Calculations on Zr2CuTe4 (Fd-3m) with r²SCAN yield a crystallographic density Dx of 6.26 g/cm^3, an energy relative to competing phases of 67 meV per atom, an energy of cohesion of 4.33 eV atom⁻¹ and an electronic density of states at the Fermi level N(EF) of 0.56 per eV per atom.
With r²SCAN, we obtain for Mo2GaC MAX phase (P63/mmc) a formation energy of -0.13 eV atom⁻¹.
Calculations on Ir2Hf2GeSe (P-4m2) with r2SCAN with spin-orbit coupling yield a r2SCAN+SOC band gap of 0.00 eV and a r2SCAN topological gap of 0.00 eV.
Calculations on InBiTe3 (R-3m) with r2SCAN+rVV10 yield a formation energy of -0.32 eV atom⁻¹.
Calculations on ZrHfLiCsS5 (Cm) with r2SCAN+rVV10 yield a crystallographic density Dx of 3.78 g/cm^3, an energy relative to competing phases of 17 meV per atom and an energy of cohesion of 5.14 eV atom⁻¹.
Calculations on TaYB4 (Cmmm) with r²SCAN yield a crystallographic density Dx of 7.91 g/cm^3, an energy relative to competing phases of 101 meV per atom, an energy of cohesion of 6.83 eV atom⁻¹ and an electronic density of states at the Fermi level N(EF) of 0.13 per eV per atom.
Calculations on a (102) slab of Cu2PrSi2 (I4/mmm) with r²SCAN yield a γ_surf of 1.46 J/m2.
With r²SCAN, we obtain for Li2CoGe (F-43m) (no spin) a crystallographic density Dx of 5.11 g/cm^3, an energy of cohesion of 3.07 eV atom⁻¹ and an electronic density of states at the Fermi level N(EF) of 0.604 per eV per atom.
With r²SCAN, we obtain for Ga2SrTe4 (I422) a formation energy of -0.88 eV atom⁻¹.
With r²SCAN, we obtain for Ba2CaWO6 (I4/m) a magnetic moment of 0.00 Bohr magnetons per atom.
With r²SCAN, we obtain for LiNaO (P6_3/mmc) a formation energy of -1.61 eV atom⁻¹.
With Boltzmann equation in PET-MAD, on a structure that the potential relaxed and DFT didn't, we obtain for K5Sb3 (Cmcm) (temperature: 300) an average phonon thermal conductivity at 300 K from Boltzmann transport with an ML potential of 0.62 W/(m K), a maximum directional lattice thermal conductivity κ_lat at T = 300 K (BTE with MLIP force constants) of 0.84 W/(m K), a lattice thermal conductivity along the least conductive direction at 300 K (BTE, machine-learned potential) of 0.42 W/(m K), a ratio of maximum to minimum directional lattice thermal conductivity at 300 K from the Boltzmann transport equation with a machine learning interatomic potential of 2.01, an average isotopically pure lattice thermal conductivity at 300 K (BTE, machine-learning potential) of 0.62 W/(m K) and an avg. phonon linewidth/frequency (300 K, BTE, ML potential) of 4.6 %.
Calculations on SnBaLi2S4 (I-42m) with r2SCAN+rVV10 yield a formation energy of -1.47 eV atom⁻¹.
Calculations on SnPd3Mg3Sb2 (I-4m2) with PBEsol yield a formation energy of -0.60 eV atom⁻¹.
Measurements on Li2O2 (P63/mmc) find a volume of 8.37 Å³/atom (diffraction). With r²SCAN, we obtain for Li2O2 (Immm) an average volume per atom of 8.2 A^3/atom.
With PBEsol, we obtain for CdCaLi (Imm2) a formation energy of -0.22 eV atom⁻¹.
With r2SCAN+rVV10, we obtain for chalcopyrite ZnSiSb2 an effective hole mass mh* along the direction of largest mass of 0.28 m₀, a VB1–VB2 splitting at the VBM of 0.08 eV, a minimum energy separation to the next conduction band for states near the CBM of 0.00 eV, a minimum VB1–VB2 splitting over states near the VBM of 0.00 eV, a splitting between the spin-up and spin-down conduction band minima of 0.00 eV and a depth of the highest opposite-spin valence state below the valence band maximum of 0.00 eV.
Calculations on IrCr2B2 (P4/mbm) with PBEsol yield a computed energy band gap of 0.00 eV.
Calculations on HgCa2N (P6_3/mmc) with r2SCAN+rVV10, for the best-conducting or the mean polarisation (remark: above a zero of ε1 at 2.56 eV that is too damped to count) yield a lowest plasmon energy (best-conducting or mean polarization) of 10.87 eV.
With HSE06, we obtain for CsNa2Au3P2 (R-3m) a computed smallest valence-to-conduction band separation at the same k-point of 1.02 eV.
Calculations on BaSrCaSeO6 (F-43m) with r2SCAN with independent particles and HSE06's gap yield an independent-particle electronic dielectric constant of 3.56, a νd of 49.8, a spread of the absorption onset energy E_onset between polarisations of 0.00 eV and a linear absorption coefficient at a wavelength of 589 nm of 0.00 per μm.
Calculations on Ag3Cs3Sb2 (R-3m) (gap: HSE06, wavelength: 589, thickness: 500) with PBE with independent particles and HSE06's gap, where absorption reaches 1 per μm (remark: by direct transitions alone, 0.12 eV above the indirect gap) yield an E(α = 1 μm⁻¹) of 2.01 eV.
With r²SCAN, we obtain for AlTi2B2 (P-6m2) a crystallographic density Dx of 3.99 g/cm^3, an energy relative to competing phases of 19 meV per atom, an energy of cohesion of 5.88 eV atom⁻¹ and an electronic density of states at the Fermi level N(EF) of 0.28 per eV per atom.
With PBEsol, we obtain for Ag4TeSe3S4 (P1) a magnetic moment of 0.00 Bohr magnetons per atom.
With r2SCAN+D4, we obtain for LiYP2S6 (P-31c) a lowest Γ-point optical vibrational wavenumber of 26 cm⁻¹, a top of the phonon spectrum at Γ with the LO–TO correction applied of 609 cm⁻¹ and a lowest principal static relative permittivity of 4.54.
Calculations on InZn2LiO4 (Pc) with r2SCAN, averaged at 300 K yield an average hole effective mass of 2.50 m₀.
With r²SCAN, we obtain for anti-Ruddlesden-Popper Ca4Sb2O (I4/mmm) a magnetic moment of 0.00 Bohr magnetons per atom.
Calculations on Ag2Tl2SiS4 (Ibam) with r²SCAN yield a crystallographic density Dx of 6.03 g/cm^3, an energy relative to competing phases of -9 meV per atom and an energy of cohesion of 3.46 eV atom⁻¹.
Calculations on SnNa4Ge2S6 (C2) with r²SCAN yield an average volume per atom of 22.6 A^3/atom.
Calculations on In2Hg3Te5Br2 (Imm2) with r2SCAN+rVV10 yield a computed energy band gap of 0.70 eV.
Calculations on UBaNa2OS4 (Imm2) with r²SCAN yield an ε∞ of 5.14, a wavenumber of the softest optical phonon of 30 cm⁻¹, a top of the phonon spectrum at Γ with the LO–TO correction applied of 566 cm⁻¹ and a vibrational frequency of sodium moving in phase with its own copies of 99 cm⁻¹.
In the lab, Li2B4O7 (I41cd) shows a volume of 8.85 Å³/atom (diffraction). Calculations on Li2B4O7 (LB4) (I4_1cd) with r²SCAN yield an average volume per atom of 9.0 A^3/atom.